Computed values

Q: What does LDA give for C2SiTi in #160?
A: The volume is 11.3 Å³ per atom.

Task: estimate the HISS result for Li2W3 in #139.
Answer: volume 15.4 Å³ per atom

Q: What does Stillinger-Weber (force field) give for SZn in #156 ((11-20) biaxial strain, ε = +2%)?
A: The volume is 20.2 Å³ per atom.
In experiments on unstrained SZn (8-layer polytype, P63mc), the volume is 19.71 Å³/atom (diffraction).

Task: estimate the r²SCAN result for SnGe4SSe4 in R3m (-2% uniaxial strain along [0001]).
Answer: volume 23.9 Å³ per atom

Q: What does WC give for LiO6Sc2Ta in #146 ((0001) biaxial strain, ε = +0.75%)?
A: The volume is 11.5 Å³ per atom.

Task: estimate the PET-OMAD-S (machine-learned potential) result for HfSb2 in #129.
Answer: volume 23.5 Å³ per atom
As measured, HfSb2 (Pnnm) has a volume of 24.00 Å³/atom (diffraction).

Task: estimate the OFR2 result for V4WZr in #216.
Answer: volume 15.0 Å³ per atom

Task: estimate the GGA-PBEsol result for BaCuAlSi2 in I-4m2 (-0.8% uniaxial strain along [001]).
Answer: volume 19.2 Å³ per atom

Task: estimate the r²SCAN+rVV10 result for As2KPt2 in #139.
Answer: volume 22.3 Å³ per atom

Task: estimate the HSEsol result for AgAl4AuCa6 in #139.
Answer: volume 24.7 Å³ per atom

Task: estimate the r²SCAN+D3(BJ) result for HfIn2MgO6 in #146.
Answer: volume 12.0 Å³ per atom

Task: estimate the r²SCAN result for RbScTe2 in #194.
Answer: volume 34.3 Å³ per atom

Q: What does PET-OMat-S (machine-learned potential) give for Mg2Cd2HgTe5 in R3m?
A: The volume is 35.7 Å³ per atom.

Task: estimate the vdW-DF3-opt1 result for As2Ba2Be in #36.
Answer: volume 29.8 Å³ per atom

Q: What does LDA give for Ag3BiCd2O6 in #12 ((010) biaxial strain, ε = -3%)?
A: The volume is 14.9 Å³ per atom.

Task: estimate the HSE result for In4PAsSb2 in R3m.
Answer: volume 31.0 Å³ per atom

Task: estimate the LDA result for ω-Nb (ε_[1-100] = +3%, uniaxial).
Answer: volume 17.7 Å³ per atom
In experiments on unstrained Nb (Im-3m), the volume is 17.98 Å³/atom (diffraction).

Task: estimate the MACE-MPA-0 (machine-learned potential) result for YCoAl5 in P4/mmm (+3% uniaxial strain along [100]).
Answer: volume 17.5 Å³ per atom

Q: What does HSE give for B4N2AsP in Pm?
A: The volume is 9.0 Å³ per atom.

Task: estimate the GGA-PBEsol result for CsRbLiInH6 in P3m1.
Answer: volume 16.3 Å³ per atom

Q: What does Stillinger-Weber (force field) give for ZnHg3SSe2Te in Pmm2?
A: The volume is 27.0 Å³ per atom.

Task: estimate the r²SCAN result for CaGa4Mg2 in #139.
Answer: volume 20.0 Å³ per atom

Task: estimate the HSE result for MgN2Sn in #122.
Answer: volume 13.9 Å³ per atom

Task: estimate the r²SCAN result for Cu2MgTa in #123.
Answer: volume 14.9 Å³ per atom

Q: What does TM give for CGeSi2 in #115?
A: The volume is 14.8 Å³ per atom.

Q: What does GGA-PBEsol give for BiInS2 in #12?
A: The volume is 25.4 Å³ per atom.

Task: estimate the GGA-PBEsol result for I6InK2Tl in #146.
Answer: volume 43.5 Å³ per atom

Q: What does vdW-DF3-opt1 give for S7SeSn3Zr in #156?
A: The volume is 22.9 Å³ per atom.

Q: What does SevenNet-l3i5+D3(BJ) (machine-learned potential) give for Xe in #194?
A: The volume is 62.4 Å³ per atom.

Q: What does PET-MAD-S 1.6 (machine-learned potential) give for ordered Ga0.2Al0.8P in #82 ((110) biaxial strain, ε = +1%)?
A: The volume is 20.7 Å³ per atom.

Q: What does SevenNet-0 (machine-learned potential) give for BrCsF2 in #58 ((010) biaxial strain, ε = +1%) (remark: doubtful: it relaxed to a cell whose proportions differ from the given one's by over 8%)?
A: The volume is 29.6 Å³ per atom.

Task: estimate the r²SCAN result for ordered HgS0.75Te0.25 in #115.
Answer: volume 28.2 Å³ per atom